DFT results

[DFT-LDA] SrCsSb in P63/mmc: formation energy = -0.91 eV/atom
[EAM (force field)] CoPd6 in C2/m (remark: without LO-TO splitting): highest zone-center phonon = 213 cm-1
[DFT (PBEsol)] chalcopyrite AgGaSe2 in I-42d: volume = 24.5 Å³/atom [experiment: volume = 24.42 Å³/atom (diffraction)]
[SevenNet-l3i5 (machine-learned potential)] ZnCo2W in P4/mmm, biaxially strained by -0.8% in the (001) plane (remark: doubtful: it relaxed to a cell whose proportions differ from the given one's by over 8%): energy relative to the unstrained cell = 1.969 meV/atom, mean in-plane stress, positive in tension = -3.224 GPa
[DFT (PBEsol)] In4AgCuNi6 in I4/mmm: formation energy = -0.03 eV/atom
[MACE-MPA-0 (machine-learned potential)] Ga2BN3 in Imm2, at a pressure of 2.5 GPa: lowest optical phonon at the zone centre (negative if imaginary) = 157.5 cm⁻¹
[HSE06 hybrid DFT] AlCu5Ir in R3m: formation energy = 0.00 eV/atom
[SCAN+rVV10] AlB4N3As2 in R3m: formation energy = -0.32 eV/atom
[r2SCAN+SOC] RuCuPtAl in F-43m: largest orbital moment on one atom, in size = 0.103 μB
[SevenNet-0+D3(BJ) (machine-learned potential)] C18H10Te4 in P-1 (remark: without LO-TO splitting): highest zone-center phonon = 3133 cm-1
[CAM-B3LYP] K2MgSiSe4 in I-42m: volume = 31.6 Å³/atom
[DFT (PBEsol)] TaNbCo2Ag4 in P-4m2 (remark: doubtful: the cell is unstable against strain in DFT): elastic constant C11 = 156.8 GPa, elastic constant C12 = 230.1 GPa, elastic constant C13 = 163.2 GPa, elastic constant C33 = 247.4 GPa, elastic constant C44 = 76.62 GPa